formula	space group	system	method	remark	result	expt.
Cu$_{2}$InO$_{4}$Sc	C2/m	-2.25% biaxial strain parallel to (001), zero out-of-plane strain	GGA-PBEsol	-	⟨d$_{NN}$⟩ 1.864 Å; minimum distance from O to its nearest neighbors 1.780 Å; maximum distance from O to its first-shell neighbors 1.787 Å	-
AgGeN$_{4}$Sc$_{2}$	P$\bar{6}$m2	under +0.75% shear between [0001] and [11$\bar{2}$0]	GGA-PBEsol	-	E$_{strained}$ − E$_{unstrained}$ 0.141 meV atom⁻¹; shear stress 0.488 GPa	-
rutile HfO2	P42/mnm	-	GGA-PBEsol	-	isotropic shear modulus μ (Hill approximation) 103.0 GPa; aggregate Young's modulus Y (VRH) 267.6 GPa; elastic stiffness coefficient c$_{11}$ 275.1 GPa; elastic stiffness coefficient c$_{12}$ 196.2 GPa; elastic stiffness coefficient c$_{13}$ 152.2 GPa	HfO2 (P21/c): shear modulus = 109.2 GPa (powder, sonic resonance at room temperature), Young's modulus = 283.6 GPa (powder, sonic resonance at room temperature)
MnIn2O4	Fd-3m	-	GGA-PBEsol	-	mean atomic volume 13.0 Å^3/atom	-
ordered SnSe$_{0.5}$S$_{1.5}$	-	2D sheet	GGA-PBE	-	lattice constant a 7.484 Å; ⟨d$_{NN}$⟩ 2.625 Å; vertical height h between the lowest and highest atoms 3.285 Å; minimum distance from S to its nearest neighbors 2.607 Å; maximum distance from S to its first-shell neighbors 2.613 Å	-
Co$_{6}$Ge$_{5}$SiZr	P6mm	(0001) in-plane biaxial strain of +1.5%	LAK	doubtful: the average over energy may be far from the value at the Fermi level itself, and can even change the other way	density of electronic states g(E) within roughly 0.4 eV on either side of the Fermi level 0.511 states/eV per atom	-
W3GeSi5	Imm2	+0.8% biaxial strain in the (001) plane	GGA-PBE	-	E$_{strained}$ − E$_{unstrained}$ 2.542 meV atom⁻¹; mean in-plane stress σ$_{∥}$ (positive = tensile) 3.745 GPa	-
CoFe$_{2}$Ni	P4/mmm	-	GGA-PBE	-	density of electronic states g(E) within roughly 0.2 eV on either side of the Fermi level 1.221 states/eV per atom; mean Fermi velocity ⟨v$_{F}$⟩ 2.394 10⁵ m/s; spin polarization ratio near the Fermi energy -75.48 %; maximum local spin moment 2.743 Bohr magnetons	-
Co$_{3}$Ni$_{3}$Pd	R3	-	AM05	-	net magnetization 1.07 Bohr magnetons per atom	-
CTiW	Pna2$_{1}$	+1.5% biaxial strain parallel to (001), zero out-of-plane strain	GGA-PBE	-	density of electronic states g(E) within roughly 0.4 eV on either side of the Fermi level 0.466 states/eV per atom; E$_{strained}$ − E$_{unstrained}$ 10.20 meV atom⁻¹; mean in-plane stress σ$_{∥}$ (positive = tensile) 8.470 GPa	-
hexagonal tantalum diboride	-	-	GGA-PBE	-	basal-plane resistivity scaling figure of merit (ρ$_{0λ}$) 5.909 10⁻¹⁶ Ω m²; ρλ along the c-axis 5.604 10⁻¹⁶ Ω m²	-
ordered In$_{0.5}$Ga$_{0.5}$S$_{0.125}$Se$_{0.875}$	P3m1	at 4 GPa	DFT-LDA	doubtful	electron effective mass m* 0.08 m_0	-
CuSe (cupric selenide)	P4/nmm	-	TPSS	doubtful: it includes the strain energy of another functional's geometry	structural energy difference relative to the P63/mmc form -8.03 meV atom⁻¹	-
antiperovskite BInSc$_{3}$	-	-	PET-MAD-S 1.6 (machine-learned potential)	-	lowest zone-centre optic mode frequency (negative when imaginary) 119.4 cm-1	-
beta-bismuth orthoarsenate	-	-	SevenNet-l3i5 (machine-learned potential)	-	ΔH$_{f}$ -1.30 eV atom⁻¹	BiAsO4 (phase not stated): formation enthalpy = -795.21 kJ/mol (298.15 K)
ordered Hf$_{0.2}$Zr$_{0.8}$O$_{2}$	I4/m	(001) in-plane biaxial strain of +1.5%	PET-OMat-S+D3(BJ) (machine-learned potential)	-	E$_{strained}$ − E$_{unstrained}$ 8.879 meV atom⁻¹; mean in-plane stress σ$_{∥}$ (positive = tensile) 8.506 GPa	-
MoSeTe	P$\bar{6}$m2	+1.5% biaxial strain parallel to (0001), zero out-of-plane strain	PBE+D3(BJ)	-	electron effective mass m* 0.68 m_0	-
FeMnP$_{2}$	Cc	-	AM05	-	net magnetization 0.36 Bohr magnetons per atom	-
Ag$_{7}$In$_{3}$	P3m1	(0001) in-plane biaxial strain of -0.75%	PBE+D3(BJ)	doubtful	E$_{strained}$ − E$_{unstrained}$ 1.062 meV atom⁻¹	-
NbSe$_{5}$Ta	I4mm	-	GGA-PBEsol	-	ρ 4.077 g cm⁻³; ⟨d$_{NN}$⟩ 2.426 Å; lattice constant a 6.765 Å; unit-cell parameter c 11.90 Å; mean distance between the selenium site and the 2 closest atoms 2.448 Å	-
Bi2RuTiO6	P4/mmm	-	GGA-PBE	doubtful: it includes the strain energy of another functional's geometry	ΔH$_{f}$ -1.44 eV atom⁻¹	-
Ag3PO4	P-43n	-	MACE-MPA-0 (machine-learned potential)	-	mean atomic volume 14.4 Å^3/atom	volume = 13.68 Å³/atom (diffraction)
Hf2ZrTiO8	P-42m	-0.5% biaxial strain in the (001) plane	GGA-PBE	-	calculated smallest valence-to-conduction band gap at the same k-point 3.517 eV	-
LiCoF4	P21/c	no spin	GGA-PBE	-	lattice constant a 5.555 Å; lattice parameter b 4.514 Å; unit-cell parameter c 5.313 Å; ρ 3.839 g cm⁻³; ⟨d$_{NN}$⟩ 1.876 Å	LiCoF4 (P21/c): a = 5.435, b = 4.653, c = 5.539 Å (170 K, neutron powder diffraction, on the paper's own axes)